Calculated properties

According to PBE, Mo6NiSe8 [No. 148] has a formation energy of -0.41 eV per atom.
At the PBE level, LaAgSTe [No. 14] (+1.6% (010) biaxial strain, out-of-plane dimension fixed) shows a mean distance to the nearest neighbour of 2.712 Å, a shortest distance from La to its first shell of neighbours of 2.974 Å and a longest distance from La to its first shell of neighbours of 3.031 Å.
According to TPSS, CoPtPAs [No. 25] has a density of states within about 0.2 eV of the Fermi level of 0.610 states/eV per atom.
According to LAK, PbSnSSe [No. 123] (uniaxially strained by +2% along [110], zero transverse strain) has an energy relative to the unstrained cell of 3.622 meV/atom and a uniaxial stress, positive in tension of 1.970 GPa.
At the r²SCAN level, 2H-LiNbS2 shows a computed smallest direct gap of 1.661 eV.
According to PET-OMat-S (machine-learned potential), GeSi2O6 [C222] has a volume of 14.9 Å³ per atom.
According to r²SCAN, tetragonal BaTiO3 [P4mm] (+0.8% biaxial strain in the (110) plane) has an energy relative to the unstrained cell of 1.165 meV/atom and a mean in-plane stress, positive in tension of 2.158 GPa.
At the PET-MAD-S 1.6 (machine-learned potential) level, NbWO4 [No. 65] (-1.6% (100) biaxial strain) shows an energy relative to the unstrained cell of 11.26 meV/atom and a mean in-plane stress, positive in tension of -10.54 GPa.
According to PBEsol, Sb2MnFeO6 [No. 146] has a volume of 12.0 Å³ per atom.
According to HSE06@PBE, Te4Se5 [P1] (P1 order with 89% unlike pairs) has a computed band gap of 0.64 eV.
According to PET-OMat-S (machine-learned potential), In3AlSb4 [Pmm2] has a volume of 34.8 Å³ per atom.
According to PBEsol, a freestanding sheet of HfSSe has an electron effective mass of 0.35 electron masses.
According to r²SCAN, ordered CuI0.25Cl0.75 [No. 215] (-2% (111) biaxial strain) (remark: without LO-TO splitting) has a highest zone-center phonon of 232 cm⁻¹.
According to PBEsol, ordered Sc0.6In0.4N [No. 166] (+1.6% (0001) biaxial strain) has an energy relative to the unstrained cell of 7.880 meV/atom and a mean in-plane stress, positive in tension of 6.781 GPa.
At the PBEsol level, La4C2N5 [No. 12] (lattice parameters set to La4B2N5 values) shows a mean distance to the nearest neighbour of 1.932 Å and a mean distance from the C site to its 2 nearest neighbours of 1.422 Å.
According to LDA, α-titanium [No. 194] has a density of states within about 0.2 eV of the Fermi level of 1.063 states/eV per atom, a shear modulus (Hill average) of 37.99 GPa, a Young's modulus (Hill average) of 103.7 GPa, an elastic constant C11 of 178.9 GPa, an elastic constant C12 of 107.1 GPa and an elastic constant C13 of 93.21 GPa. In experiments on it, the shear modulus is 44 GPa, the Young's modulus is 115.7 GPa (isotropic), the C11 is 160 GPa (experimental value quoted from Landolt-Börnstein), the C12 is 90 GPa (α (hcp), single crystal, 298 K) and the C13 is 69 GPa (hcp alpha, single crystal, ultrasonic).
According to LDA, Cr5Te8 [No. 12] (+2% (001) biaxial strain) has a longest distance from Cr to its first shell of neighbours of 2.826 Å and a strain normal to the (001) plane of -1.328 %.
At the PBE level, ordered Al0.5Ga0.5N [No. 156] (under uniaxial strain of -1% in the [1-100] direction) shows a volume of 11.1 Å³ per atom.
At the WC level, a freestanding sheet of germanium monotelluride shows a computed band gap of 0.88 eV.
At the HSE06@PBE level, BC2N [Pmm2] (+1.5% uniaxial strain along [010]) shows a computed band gap of 2.91 eV. Experimentally, unstrained BC2N (phase not stated) has a band gap of 2.1 eV (indirect, high-resolution EELS).
At the PBE level, InAlTe3 [No. 194] shows a formation energy of -0.19 eV per atom.
At the PBEsol level, a freestanding sheet of GeBiSbTe4 (uniaxial Δa/a0 = +1.5%, with a the shortest lattice vector) (remark: doubtful: the gap is so narrow that the bands may be inverted) shows a hole mass (harmonic mean over directions) of 0.432 m_e.
At the r²SCAN level, Ca2AuN [No. 225] shows an electron effective mass of 0.17 electron masses.
According to PBEsol, ordered W0.5Mo0.5 [No. 40] (-0.8% (010) biaxial strain) has a volume of 15.7 Å³ per atom.